Simulation summary

At the r2SCAN level, hexagonal Sr<sub>2</sub>LaCu<sub>6</sub> (space group No. 191) shows a shear modulus of 20.0 GPa, a Young's modulus of 53.6 GPa, a Poisson ratio of 0.34, a density of 5.95 g/cm³, a hydrostatic bulk modulus of 55.3 GPa and a universal anisotropy index of 0.14.
At the r2SCAN level, hexagonal Ta<sub>2</sub>V<sub>3</sub>Ir (space group No. 194) shows a shear modulus of 104 GPa, a Young's modulus of 272 GPa, a Poisson ratio of 0.31, a density of 13 g/cm³, a hydrostatic bulk modulus of 244 GPa and a universal anisotropy index of 0.04.
At the r2SCAN level, monoclinic La<sub>7</sub>PdPt<sub>4</sub> (space group No. 8) shows a shear modulus of 14.1 GPa, a Young's modulus of 39.1 GPa, a Poisson ratio of 0.38, a density of 8.66 g/cm³, a hydrostatic bulk modulus of 56.0 GPa and a universal anisotropy index of 2.0.
At the r2SCAN level, hexagonal La<sub>3</sub>RhAl<sub>3</sub>Si<sub>2</sub> (space group No. 189) shows a shear modulus of 45.9 GPa, a Young's modulus of 116 GPa, a Poisson ratio of 0.26, a density of 5.48 g/cm³, a hydrostatic bulk modulus of 78.7 GPa and a universal anisotropy index of 1.1.
According to r2SCAN, rhombohedral Tl<sub>2</sub>Ti(IO<sub>3</sub>)<sub>6</sub> (space group No. 148) has a shear modulus of 20.8 GPa, a Young's modulus of 50.7 GPa, a Poisson ratio of 0.22, a density of 5.76 g/cm³, a hydrostatic bulk modulus of 29.4 GPa and a universal anisotropy index of 0.51.
Experiment gives CaCO3 (Pnma) a shear modulus of 38.5 GPa (aragonite, 298 K, Voigt-Reuss-Hill average), a Young's modulus of 92.6 GPa (aragonite), a density of 2.93 g/cm³ (aragonite, mineral specific gravity) and a bulk modulus of 66.5 GPa (high-pressure X-ray diffraction). Experiment gives CaCO3 (calcite, R-3c) a Poisson's ratio of 0.316. According to r2SCAN, aragonite CaCO<sub>3</sub> (space group No. 62) has a shear modulus of 38.7 GPa, a Young's modulus of 99.4 GPa, a Poisson ratio of 0.29, a density of 2.97 g/cm³, a hydrostatic bulk modulus of 75.2 GPa and a universal anisotropy index of 0.60.
At the r2SCAN level, 6H-BaTcO<sub>3</sub> shows a shear modulus of 74.2 GPa, a Young's modulus of 189 GPa, a Poisson ratio of 0.28, a density of 6.94 g/cm³, a hydrostatic bulk modulus of 141 GPa and a universal anisotropy index of 0.04.
According to r2SCAN, monoclinic ZnC<sub>4</sub>O<sub>4</sub>·2H<sub>2</sub>O (space group No. 15) has a shear modulus of 13.5 GPa, a Young's modulus of 36.1 GPa, a Poisson ratio of 0.34, a density of 2.33 g/cm³, a hydrostatic bulk modulus of 24.1 GPa and a universal anisotropy index of 6.0.
At the r²SCAN+U level, MnCrSnO6 (space group P42nm) shows a shear modulus of 109 GPa, a Young's modulus of 283 GPa, a Poisson ratio of 0.30, a density of 5.79 g/cm³, a hydrostatic bulk modulus of 231 GPa and a universal anisotropy index of 1.5.
According to r2SCAN, orthorhombic CrNi<sub>2</sub>Ru (space group No. 59) has a shear modulus of 95.7 GPa, a Young's modulus of 248 GPa, a Poisson ratio of 0.30, a density of 9.54 g/cm³, a hydrostatic bulk modulus of 202 GPa and a universal anisotropy index of 0.19.
According to r²SCAN+rVV10, monoclinic CsY(SeO<sub>3</sub>)Cl<sub>2</sub> (space group No. 14) has a shear modulus of 13.2 GPa, a Young's modulus of 34.0 GPa, a Poisson ratio of 0.29, a density of 3.53 g/cm³, a hydrostatic bulk modulus of 21.9 GPa and a universal anisotropy index of 5.3.
According to r2SCAN, hexagonal Ca<sub>3</sub>Au<sub>5</sub> (space group No. 189) has a shear modulus of 26.6 GPa, a Young's modulus of 70.5 GPa, a Poisson ratio of 0.33, a density of 10.1 g/cm³, a hydrostatic bulk modulus of 66.4 GPa and a universal anisotropy index of 0.21.
At the r2SCAN level, SrCu2In2 (space group C2/m) shows a shear modulus of 23.2 GPa, a Young's modulus of 60.5 GPa, a Poisson ratio of 0.31, a density of 6.53 g/cm³, a hydrostatic bulk modulus of 50.6 GPa and a universal anisotropy index of 0.94.
At the r2SCAN level, tetragonal Mg<sub>5</sub>IrAg<sub>4</sub> (space group No. 123) shows a shear modulus of 34.5 GPa, a Young's modulus of 90.7 GPa, a Poisson ratio of 0.31, a density of 7.16 g/cm³, a hydrostatic bulk modulus of 79.6 GPa and a universal anisotropy index of 3.5.
When TeI (C2/m) is measured, the density is 5.56 g/cm³ (β, single crystal, X-ray density, X-ray diffraction). According to r²SCAN+rVV10, β-TeI (space group C2/m) has a shear modulus of 8.6 GPa, a Young's modulus of 21.7 GPa, a Poisson ratio of 0.26, a density of 5.46 g/cm³, a hydrostatic bulk modulus of 14.4 GPa and a universal anisotropy index of 2.4.
According to r2SCAN, Ta5W4Mn (space group P4/mmm) has a shear modulus of 89.5 GPa, a Young's modulus of 241 GPa, a Poisson ratio of 0.34, a density of 17.3 g/cm³, a hydrostatic bulk modulus of 256 GPa and a universal anisotropy index of 0.18.
Experimentally, V2O3F (rutile, P42/mnm) has a density of 4.57 g/cm³ (X-ray density, X-ray cell). At the r²SCAN+U level, orthorhombic V<sub>2</sub>O<sub>3</sub>F (space group No. 63) shows a shear modulus of 74.4 GPa, a Young's modulus of 190 GPa, a Poisson ratio of 0.28, a density of 4.43 g/cm³, a hydrostatic bulk modulus of 111 GPa and a universal anisotropy index of 2.7.
According to r2SCAN, tetragonal TiCrCo<sub>2</sub> (space group No. 123) has a shear modulus of 106 GPa, a Young's modulus of 266 GPa, a Poisson ratio of 0.26, a density of 7.28 g/cm³, a hydrostatic bulk modulus of 182 GPa and a universal anisotropy index of 0.23.
At the r²SCAN+U level, monoclinic Ba<sub>3</sub>Co<sub>2</sub>RuO<sub>9</sub> (space group No. 8) shows a shear modulus of 58.1 GPa, a Young's modulus of 149 GPa, a Poisson ratio of 0.28, a density of 6.49 g/cm³, a hydrostatic bulk modulus of 114 GPa and a universal anisotropy index of 0.43.
According to r2SCAN, Mg2TaN3 (space group Cmc21) has a shear modulus of 57.5 GPa, a Young's modulus of 150 GPa, a Poisson ratio of 0.31, a density of 5.70 g/cm³, a hydrostatic bulk modulus of 126 GPa and a universal anisotropy index of 0.66.
At the r2SCAN level, rhombohedral Co<sub>2</sub>AgSn<sub>4</sub> (space group No. 166) shows a shear modulus of 42.9 GPa, a Young's modulus of 112 GPa, a Poisson ratio of 0.31, a density of 8.50 g/cm³, a hydrostatic bulk modulus of 96.1 GPa and a universal anisotropy index of 0.24.
Experimentally, Ca4Mn3O3(BO3)3(CO3) (P63) has a density of 3.44 g/cm³ (gaudefroyite). At the r²SCAN+U level, gaudefroyite (Ca<sub>4</sub>Mn<sub>3</sub>O<sub>3</sub>(BO<sub>3</sub>)<sub>3</sub>(CO<sub>3</sub>)) shows a shear modulus of 63.7 GPa, a Young's modulus of 161 GPa, a Poisson ratio of 0.26, a density of 3.52 g/cm³, a hydrostatic bulk modulus of 114 GPa and a universal anisotropy index of 0.01.
According to r²SCAN+rVV10, monoclinic TlZnInCl<sub>4</sub> (space group No. 11) has a shear modulus of 5.4 GPa, a Young's modulus of 14.8 GPa, a Poisson ratio of 0.36, a density of 4.52 g/cm³, a hydrostatic bulk modulus of 17.9 GPa and a universal anisotropy index of 5.0.
At the r2SCAN level, tetragonal Mg<sub>2</sub>Pd<sub>2</sub>Bi (space group No. 127) shows a shear modulus of 29.5 GPa, a Young's modulus of 79.4 GPa, a Poisson ratio of 0.35, a density of 8.31 g/cm³, a hydrostatic bulk modulus of 85.2 GPa and a universal anisotropy index of 0.25.